First-principles data

formula	symmetry	functional	atomic volume [Å3/atom]	measured
B1 Be2 F2 K1 O3	R32	PBEsol	11.9	volume 11.78 Å³/atom (diffraction)
RbTmO2 (rubidium thulium oxide)	R-3m	r2SCAN	16.4	volume 16.57 Å³/atom (diffraction)